Crystal & Symmetry & experimental value & Functional & Remark & Mean atomic volume [Å^3/atom] \\
\hline
alpha-KHF2 & I4/mcm & volume 13.68 Å³/atom (diffraction) & RPBE & - & 15.9 \\
monoclinic K$_{2}$O$_{3}$Si & P2$_{1}$/c & volume 16.80 Å³/atom (diffraction) & HSE06 & it relaxed far from the starting structure & 17.2 \\
hexagonal Pd2Ge & P-62m & - & optB88-vdW & - & 15.4 \\
Ru2Ge3 & P-4c2 & volume 14.76 Å³/atom (diffraction) & PBEsol & - & 15.1 \\